Calculated properties

- ZnVAsO$_{6}$ (Cm): r2SCAN (remark: doubtful) hole mass (harmonic mean over directions) 4.644 m_e
- ZrS$_{2}$, freestanding sheet: PBE computed band gap 1.14 eV
- LaYTa2O8 (P2): SevenNet-l3i5 (machine-learned potential) energy of formation -3.25 eV/atom
- BaS$_{2}$ (C2/c): MACE-MPA-0 (machine-learned potential) shear modulus (Hill average) 11.72 GPa, Young's modulus (Hill average) 31.50 GPa, Poisson's ratio (Hill average) 0.344, longitudinal speed of sound in a polycrystal 3.680 km/s, transverse speed of sound in a polycrystal 1.795 km/s, elastic Debye temperature 191.8 K
- NbAl (R-3m): PBE density of states within about 0.2 eV of the Fermi level 0.719 states/eV per atom, mean Fermi velocity 4.712 10⁵ m/s
- antifluorite Rb$_{2}$S: optB88-vdW volume 38.6 Å³/atom; vs measured: volume = 37.31 Å³/atom (diffraction)
- rutile-type WO$_{2}$: r2SCAN (remark: doubtful) density of states within about 0.4 eV of the Fermi level 0.243 states/eV per atom
- cubic perovskite BaIrO$_{3}$: PBE energy of formation -1.46 eV/atom
- Ni3Mn (Pm-3m), on the lattice of Be3Mn: PBEsol (remark: without LO-TO splitting) top optical phonon 467 cm-1
- VWSi$_{4}$ (Amm2): PBE density 7.108 g/cm³, mean distance to the nearest neighbour 2.565 Å, lattice constant a 4.038 Å, lattice constant b 3.235 Å, lattice constant c 12.41 Å, mean distance from the V site to its 10 nearest neighbours 2.596 Å
- BaSb$_{2}$O$_{6}$ (P$\bar{3}$1m): GLLB-SC mean electron mass 0.52 m_e
- LiBO2 (P21/c): CHGNet 0.3.0 (machine-learned potential) volume 9.9 Å³/atom; vs measured: volume = 9.26 Å³/atom (diffraction)
- ordered AuBr$_{0.5}$I$_{0.5}$ (Amm2), lattice parameters set to Au$_{2}$ClI values: LDA density of states at the Fermi level 0.067 states/eV per atom
- Hf$_{2}$Zr$_{3}$NbN$_{6}$ (P3m1): revPBE (remark: doubtful: it includes the strain energy of another functional's geometry) energy of formation -1.62 eV/atom
- InSe (Pnnm): PBEsol (remark: without LO-TO splitting) top optical phonon 225 cm-1; vs measured: InSe (gamma (layered), R3m): highest zone-centre phonon = 227 cm⁻¹ (Raman)
- ScNi$_{5}$ (P6/mmm), -0.8% uniaxial deformation along [0001]: RPBE volume 13.2 Å³/atom; vs measured: unstrained ScNi5 (P6/mmm): volume = 12.34 Å³/atom (diffraction)